According to PBEsol, Ge2SiN4 (Cc) (-2.4% biaxial strain in the (001) plane) has a strain energy per atom of 18.37 meV/atom and a mean in-plane stress (negative in compression) of -11.59 GPa. At the PBE level, Pd3Ni3GeSi2 (P-6) shows a volume per atom of 13 A^3/atom. At the PBEsol level, a 2D form of PbSe (-2% biaxial strain in its plane) shows a directional harmonic mean hole mass ⟨1/mh*⟩⁻¹ of 0.096 mₑ, a strain energy per atom of 11.11 meV/atom and an average in-plane stress (tensile positive) of -1.953 N/m. According to rev-vdW-DF2, HBr phase III (Cmc21) has a theoretical density of 3.017 g/cc, an average nearest-neighbor distance of 1.478 Å, a lattice parameter b of 5.229 Å, a cell length c of 5.376 Å and an average Br-site bond length (first coordination sphere) of 1.478 Å. As measured, HBr (Cmc21) has a = 6.12, b = 5.44, c = 5.614 Å (diffraction, on the paper's own axes). As measured, HBr (cubic, Fm-3m) has a density of 2.78 g/cm³ (100 K). According to HSE06@PBE, Janus SnSSe (P3m1) (+1.6% biaxial strain in the (0001) plane) has a theoretical band gap Eg of 1.3 eV. Experimentally, SnSSe (alloy, P-3m1) has a band gap of 1.59 eV (nanostructure, diffuse reflectance). According to PBE, AgSn2Sb2 (P-3m1) (at 2 GPa) has an electronic density of states near the Fermi level (within about 0.2 eV) of 0.520 states/eV per atom. At the PBEsol level, TiNbC2 (P4/mmm) shows a lattice constant a of 3.099 Å, a cell length c of 4.374 Å, a theoretical density of 6.513 g/cc, an average nearest-neighbor distance of 2.187 Å, a shortest C–neighbor distance in the first coordination shell of 2.187 Å and a maximum first-shell C–neighbour separation r_max of 2.192 Å. At the Stillinger-Weber (force field) level, Zn4S3Se (P3m1) shows a volume per atom of 21 A^3/atom. At the SevenNet-0 (machine-learned potential) level, K2Au2I3F3 (Fmm2) shows a ΔEf of -1.2 eV atom⁻¹. According to PBE, KAgH2O2 (Pm) has an average of the 7 shortest interatomic distances from the K site of 2.736 Å. According to HSE06, ZnCdHfGeO6 (R3) has a theoretical band gap Eg of 4.0 eV. At the MACE-MPA-0 (machine-learned potential) level, PdNi3Ge2Si2 (Pm) shows a Hill shear modulus of 59.69 GPa and a VRH-averaged elastic modulus E of 156.8 GPa.